First-principles data

With r2SCAN, we obtain for F4MnPd (I4/mcm, no. 140) a net magnetic moment of 0.00 μB/atom.

With r2SCAN, we obtain for As2BaFeHg (F222, no. 22) (remark: doubtful: it includes the strain energy of another functional's geometry) a formation energy of -0.42 eV/atom.

Calculations on AlN3ScY (Imm2, no. 44) (under biaxial strain of -1% in the (010) plane) with RPBE yield a calculated smallest direct gap of 1.221 eV.

In experiments on MnZn3 (Pm-3m), the volume is 14.38 Å³/atom (diffraction). Calculations on MnZn3 (R-3m, no. 166) with PET-OMat-S (machine-learned potential) (remark: not the ground state) yield a volume of 14.4 Å³/atom.

Calculations on Ag2MnSn (Fm-3m, no. 225) with PBEsol yield a density of 9.149 g/cm³, a mean distance to the nearest neighbour of 2.842 Å, a lattice constant a of 6.563 Å and a mean distance from the Mn site to its 8 nearest neighbours of 2.842 Å.

Calculations on Co2O4Ru (Imma, no. 74) with PBEsol yield a density of states within about 0.4 eV of the Fermi level of 0.678 states/eV per atom, a spin polarisation near the Fermi level of -25.06 % and a largest spin moment on one atom of 2.289 μB.

Calculations on CaBi2SnO6 (R-3) (+1.5% biaxial strain in the (0001) plane) with AM05 (remark: doubtful) yield a mean electron effective mass of 0.61 m_e.

In the lab, unstrained Ba2YNbO6 (Fm-3m) shows a highest zone-centre phonon of 806 cm⁻¹ (powder, Raman). With PBE, we obtain for Ba2YNbO6 (Fm-3m) (+0.75% uniaxial strain along [111]) (remark: without LO-TO splitting) a highest zone-center phonon frequency of 772 cm-1.

Calculations on Ba2ZrSnO6 (P4/mmm) (-1.2% biaxial strain in the (001) plane) with PBEsol yield a mean electron effective mass of 0.32 m_e.

Calculations on LiNbO6Sb2 (P4mm, no. 99) with SevenNet-0+D3(BJ) (machine-learned potential) (remark: without LO-TO splitting) yield a highest zone-center phonon frequency of 728 cm-1.

With WC, we obtain for WMoO6 (P21) (+1.6% biaxial strain in the (001) plane) an energy relative to the unstrained cell of 1.349 meV/atom and a mean in-plane stress, positive in tension of 1.424 GPa.

With PBEsol, we obtain for Al2GeN4Zn (Pm, no. 6) a volume of 10.9 Å³/atom.

With PET-OMAD-S+D3(BJ) (machine-learned potential), we obtain for ordered WS0.25Se1.75 (Pm, no. 6) (under biaxial strain of +1% in the (001) plane) an energy relative to the unstrained cell of 2.969 meV/atom and a mean in-plane stress, positive in tension of 2.542 GPa.

With r2SCAN, we obtain for Al2LiNaO4 (C2/m, no. 12) (remark: doubtful) a hole mass (harmonic mean over directions) of 2.442 m_e.

Measurements on unstrained Co3Sn2S2 (R-3m) find a band gap of 0 eV (a metal, no gap). Calculations on Co3Sn2S2 (R-3m) (-2% biaxial strain in the (11-20) plane) with PBEsol yield a calculated band gap of 0.00 eV.

With PBEsol, we obtain for defect chalcopyrite HgGa2Se4 (I-4) (+1.5% uniaxial strain along [001]) (remark: doubtful) a mean electronic relative permittivity of 9.055 and a long-wavelength refractive index (mean over directions) of 3.009.

Calculations on CuIrTi2 (P21/m, no. 11) with LDA yield a density of states within about 0.2 eV of the Fermi level of 0.895 states/eV per atom.

Calculations on BrI2Na3 (P-3m1, no. 164) with PBE yield a mean electron effective mass of 0.30 m_e.

With PBEsol, we obtain for ordered AlP0.5As0.5 (R3m, no. 160) (under biaxial strain of +1.5% in the (0001) plane) a strain normal to the (0001) plane of -0.803 %.

With LDA, we obtain for cubic NaO3Ta (+1.5% [110]/[001] shear strain) a mean electron effective mass of 0.38 m_e.

Calculations on B2LuRu3 (P6/mmm, no. 191) (under biaxial strain of -3% in the (0001) plane) with rSCAN yield a density of states within about 0.2 eV of the Fermi level of 0.578 states/eV per atom.

Calculations on GaPTa (P-62m, no. 189) (+0.5% uniaxial strain parallel to [0001]) with PBEsol yield a lattice constant a of 6.904 Å, a lattice constant c of 3.361 Å, a density of 10.11 g/cm³, a mean distance to the nearest neighbour of 2.583 Å, a shortest distance from P to its first shell of neighbours of 2.522 Å and a longest distance from P to its first shell of neighbours of 2.714 Å.

Calculations on Ga3B2NP4 (R3m) (+4.5% shear strain between [0001] and [11-20]) with PBEsol yield an energy relative to the unstrained cell of 5.897 meV/atom and a shear stress of 2.760 GPa.

Calculations on MgCd2ZnS4 (P3m1) (-2.4% uniaxial strain along [11-20]) with PBE (remark: doubtful: the cell isn't fully relaxed) yield an energy relative to the unstrained cell of 2.748 meV/atom and a uniaxial stress, positive in tension of -1.365 GPa.

Calculations on 3R-MoTe2 (R3m) with rVV10 yield a lowest optical phonon at the zone centre (negative if imaginary) of 111.9 cm⁻¹.

With PET-OMAD-S+D3(BJ) (machine-learned potential), we obtain for ordered Ge0.5Si2.5N4 (Pm, no. 6) a formation energy of -1.15 eV/atom.

Measurements on unstrained AlN (P63mc) find a volume of 10.43 Å³/atom (diffraction). With MEAM (force field), we obtain for B1 AlN (+2% uniaxial strain parallel to [111]) a volume of 8.7 Å³/atom.

With PBEsol, we obtain for CaO6Ru2Sr (Amm2, no. 38) a formation energy of -1.90 eV/atom.

With PBE+D3(BJ), we obtain for Ga6TeS2Se3 (P321) (-1.2% biaxial strain in the (0001) plane) a strain normal to the (0001) plane of 0.745 %.

In the lab, Fe2Ti (P63/mmc) shows an ordered moment of 1.4 μB (for Fe, the largest, on the 6h site, at 4 K). With PBE, we obtain for C14 Laves phase Fe2Ti (ε = +3.6% along [0001], all other strain components zero) (remark: doubtful) a density of states within about 0.4 eV of the Fermi level of 1.114 states/eV per atom, a spin polarisation near the Fermi level of -8.42 %, a largest spin moment on one atom of 1.810 μB, an energy relative to the unstrained cell of 13.84 meV/atom and a uniaxial stress, positive in tension of 9.762 GPa.

With r2SCAN+rVV10, we obtain for Re2SeTa2Te7 (P3m1, no. 156) a density of 9.119 g/cm³, a mean distance to the nearest neighbour of 2.711 Å, a lattice constant a of 3.638 Å, a lattice constant c of 27.12 Å and a mean distance from the Ta site to its 6 nearest neighbours of 2.783 Å.

Experiment gives unstrained INa (Fm-3m) a band gap of 5.9 eV (300 K, Tl-activated scintillator). With GW (G0W0@LDA), we obtain for rock-salt INa (under biaxial strain of +1.6% in the (110) plane) a calculated band gap of 5.55 eV.